1. ZrPtSi (Pnma): PBEsol volume 16 A^3/atom; vs measured: volume = 16.17 Å³/atom (295 K, diffraction)
2. AlNb₂C MAX phase (P6₃/mmc), +3.6% uniaxial strain parallel to [0001]: PBEsol phonon resistivity ρph perpendicular to c at room temperature 11.78 μΩ-cm, phonon-limited electrical resistivity ρc at room temperature 60.81 μΩ-cm, electron-phonon coupling parameter 0.322, electron mean free path at room temperature 8.628 nm; vs measured: unstrained AlNb2C (211 MAX phase, P63/mmc): resistivity = 39 μΩ cm (300 K); unstrained AlNb2C (P63/mmc): resistivity = 29 μΩ cm (300 K)
3. GaBAs₂ (P4̄m2): PBEsol volume 18 A^3/atom
4. MoNbCN (P3m1): r2SCAN ρ(300 K) 43 μΩ-cm
5. rock salt CaSe (Fm3̄m), at a pressure of 2 GPa: PBEsol bulk modulus B 60 GPa; vs measured: CaSe (Fm-3m) at ambient pressure: bulk modulus = 52 GPa (298 K, isothermal)
6. YAg (R-3m): PET-OMAD-S (machine-learned potential) polycrystalline shear modulus in the Voigt-Reuss-Hill approximation 27.64 GPa, E_Hill 73.00 GPa, elastic stiffness constant C11 92.87 GPa, elastic stiffness constant C12 55.18 GPa, elastic stiffness constant C44 35.74 GPa, highest zone-center phonon frequency of the computed cell 140.8 1/cm
7. ZnCdO₂ (P4̄m2): PBE (remark: doubtful: so small a gap may close between the k-points) computed band-gap energy 0.0 eV
8. AgCa (P4/mmm): PBEsol computed band-gap energy 0.0 eV